Computed values

triclinic Ag₂AlGaS₃Te (space group No. 1) was studied in DFT-HSE06 (remark: doubtful), where its hole effective mass (harmonic mean over directions) equals 0.478 m_0.
In experiments on Li3Bi (Fm-3m), the band gap is 0.7 eV (thermal gap). cubic lithium bismuthide was studied in ωB97X, where its computed electronic band gap equals 4.1 eV.
Within DFT-r2SCAN, monoclinic Ca₂AuGa₃ (space group No. 8) is found to have a lattice parameter a of 10.60 angstrom, a cell parameter along the b axis of 4.444 angstrom, a c of 7.261 angstrom, a calculated density of 6.372 g cm⁻³, an average nearest-neighbor distance ⟨d_NN⟩ of 2.770 angstrom and a lattice angle β of the conventional cell of 132.2 °.
Within WC, rhombohedral Na₃AuTe₂ (space group No. 167) (remark: without LO-TO splitting) is found to have a top zone-centre optical mode of 197 cm-1.
trigonal CsGeSbI₆ (space group No. 149) was studied in DFT (LDA) (remark: doubtful: it relaxed to a cell whose proportions differ from the given one's by over 8%), where its bulk modulus B equals 13 GPa.
triclinic ZnPbSn₂P₃Sb (space group No. 1) ((100) plane strained biaxially by +1%) was studied in DFT-r2SCAN, where its lowest optical phonon frequency at Γ (imaginary shown as negative) equals 56.32 cm-1.
cubic strontium aluminum tantalate (space group No. 225) (keeping the Ba₂AlTaO₆ lattice) was studied in DFT-r2SCAN, where its lowest optical phonon frequency at Γ (imaginary shown as negative) equals 68.70 cm-1, its ⟨ε_∞⟩ equals 4.006, its polarization-averaged long-wavelength refractive index equals 2.002 and its birefringence (n_e − n_o) equals 0.000.
Experimentally, MnO (Fm-3m) has a volume of 10.99 Å³/atom (diffraction). MnO (space group P42/mmc) was studied in SevenNet-0 (machine-learned potential) (remark: not the ground state), where its V/N equals 14 Å3/atom.
Experiment gives BaPbF6 (R-3m) a volume of 15.08 Å³/atom (diffraction). Within DFT-PBEsol, BaPbF6 (space group R-3m) is found to have a V/N of 16 Å3/atom.
Within N12, monoclinic Au₂Ag₈InSn (space group No. 8) is found to have a DOS within ~0.4 eV of E_F of 0.275 states/eV per atom and a mixing enthalpy with respect to Amm2 AuAg₄Sn and Amm2 AuAg₄In of 0.044 meV per atom.
Measurements on HgTe (F-43m) find a thermal conductivity of 0.02 W/(cm K) and a thermal conductivity of 2 W/(m K) (298 K, undoped). Within DFT-r2SCAN, wurtzite mercury telluride (remark: doubtful) is found to have a κ_l,avg (300 K) of 0.798 W/m-K, a κ_lat ⊥ c at 300 K of 0.754 W/m-K and an average lattice thermal conductivity of the isotopically pure crystal at 300 K of 0.799 W/m-K.
orthorhombic lanthanum tantalate (space group No. 36) was studied in vdW-DF, where its computed electronic band gap equals 3.3 eV.